Calculated properties

Experiment gives unstrained KNbO3 (R3m) a highest zone-centre phonon of 600 cm⁻¹ (A1(TO) frequency). DFT-r2SCAN predicts that rhombohedral KNbO3 (R3m) (+4.5% uniaxial strain along [11-20]) (remark: without LO-TO splitting) has a maximum zone-center phonon frequency (no LO-TO splitting) of 626 cm^-1.
Experimentally, BaTe (Fm-3m) has a volume of 42.62 Å³/atom (diffraction). PBEsol+D3(BJ) predicts that B2 BaTe has a volume per atom of 35 Å3/atom.
DFT-PBEsol predicts that PdCu2Sn2 (P-6m2) has an enthalpy of formation of -0.1 eV atom⁻¹.
r²SCAN+D3(BJ)-ATM predicts that SrLa2ZnO5 (I4/mcm) has a ⟨ε∞⟩ of 4.348, a mean long-wavelength refractive index of 2.085 and a birefringence n∥ − n⊥ relative to the optic axis of -0.049.
DFT-HSE06 predicts that BAl₃N₂As₂ (No. 8) has a calculated band-gap energy of 0.5 eV.
DFT-r2SCAN gives LaNi₂Mg (No. 166) (lattice parameters set to LaNi₂In values) a bulk resistivity × MFP, c direction of 28.47 10⁻¹⁶ Ω m².
LAK predicts that CsLiTeBr₆ (No. 149) has a calculated band-gap energy of 2.9 eV.
Measurements on Fe3Ga (Fm-3m) find an ordered moment of 2.5 μB (for Fe). PBEsol+SOC predicts that Fe3Ga (Immm) has an average DOS within approximately ±0.2 eV of the Fermi level of 0.691 states/eV per atom, a max. atomic spin moment ms of 2.350 μB and a largest absolute orbital contribution to an atom's magnetic moment of 0.072 μB.
DFT-HSE06 predicts that Sr2Fe2OSe2F2 (I4/mmm) (at 4 GPa) has a max. atomic spin moment ms of 3.487 μB.
rSCAN gives NaSnH (P21/m) (remark: doubtful: the gap is so narrow that the bands may be crossed or inverted) a calculated minimum direct energy gap of 0.119 eV.
DFT-HSE06 predicts that Sn2GePb5 (Pm) (+4.5% biaxial strain in the (001) plane) has a volume per atom of 40 Å3/atom.
MS0 predicts that Mg₂SiO₄ (No. 36) (+2.4% equibiaxial strain in (001)) has an energy difference ΔE with respect to the unstrained lattice of 10.09 meV atom⁻¹ and a mean in-plane stress σ∥ (positive = tensile) of 7.581 GPa.
PET-MAD-S 1.6 (machine-learned potential) predicts that gamma-TiAl has a volume per atom of 16 Å3/atom.
Measurements on ZnWO4 (P2/c) find a refractive index of 2.2. DFT-r2SCAN gives sanmartinite (ZnWO₄) a lowest zone-centre optic mode frequency (negative when imaginary) of 87.19 cm^-1, a ⟨ε∞⟩ of 4.898 and a mean long-wavelength refractive index of 2.213.
DFT (LDA) predicts that CoNi₂In₃ (No. 123) has a calculated band-gap energy of 0.0 eV.
mBEEF predicts that PdAuSn₄ (No. 123) has a calculated band-gap energy of 0.0 eV.